* 1T-HfS2 [P-3m1]: r2SCAN+D3(BJ) lattice thermal conductivity at room temperature, averaged over x, y and z 13.91 W/(m K), lattice thermal conductivity κ⊥ (normal to c) at room temperature 19.39 W/(m K), mean κ_lat of the monoisotopic crystal at room temperature 14.02 W/(m K)
* MgTe [R3m], -1% biaxial strain in the (0001) plane: PET-OMat-S (machine-learned potential) lattice thermal conductivity at room temperature, averaged over x, y and z 9.317 W/(m K), lattice thermal conductivity κ⊥ (normal to c) at room temperature 9.262 W/(m K), lattice thermal conductivity κL along c at room temperature 9.426 W/(m K), mean κ_lat of the monoisotopic crystal at room temperature 9.601 W/(m K)
* TiSnO4 [I-4m2]: r2SCAN (remark: doubtful: two programs disagree under PBEsol) lattice thermal conductivity at room temperature, averaged over x, y and z 11.00 W/(m K), lattice thermal conductivity κ⊥ (normal to c) at room temperature 13.41 W/(m K), lattice thermal conductivity κL along c at room temperature 6.178 W/(m K), mean κ_lat of the monoisotopic crystal at room temperature 11.09 W/(m K)
* MgZnO2 [Pmmn], at 4 GPa: PET-OMat-S (machine-learned potential) lattice thermal conductivity at room temperature, averaged over x, y and z 10.86 W/(m K), mean κ_lat of the monoisotopic crystal at room temperature 11.03 W/(m K)
* tetragonal SnHg₂SiP₄ [I4̄]: PBEsol (remark: doubtful) lattice thermal conductivity at room temperature, averaged over x, y and z 2.929 W/(m K), lattice thermal conductivity κL along c at room temperature 2.528 W/(m K), mean κ_lat of the monoisotopic crystal at room temperature 2.962 W/(m K)
* orthorhombic B₄PAsSb₂ [Amm2], +0.75% biaxial strain parallel to (010): PET-MAD-S 1.6+D3(BJ) (machine-learned potential) lattice thermal conductivity at room temperature, averaged over x, y and z 141.2 W/(m K), mean κ_lat of the monoisotopic crystal at room temperature 165.9 W/(m K)
* chalcopyrite SnZnP₂ [I4̄2d], +2.4% biaxial strain parallel to (100): PET-OMat-S+D3(BJ) (machine-learned potential) lattice thermal conductivity at room temperature, averaged over x, y and z 35.49 W/(m K), lattice thermal conductivity κ⊥ (normal to c) at room temperature 35.07 W/(m K), lattice thermal conductivity κL along c at room temperature 36.34 W/(m K), mean κ_lat of the monoisotopic crystal at room temperature 40.69 W/(m K) [experiment: unstrained SnZnP2 (I-42d): thermal conductivity 4.2 W/(m K) (polycrystal, 300 K, flash thermal diffusivity)]
* hexagonal YSF [P6̄m2]: PET-MAD-S 1.6 (machine-learned potential) lattice thermal conductivity at room temperature, averaged over x, y and z 5.768 W/(m K), lattice thermal conductivity κ⊥ (normal to c) at room temperature 5.537 W/(m K), lattice thermal conductivity κL along c at room temperature 6.228 W/(m K), mean κ_lat of the monoisotopic crystal at room temperature 5.774 W/(m K)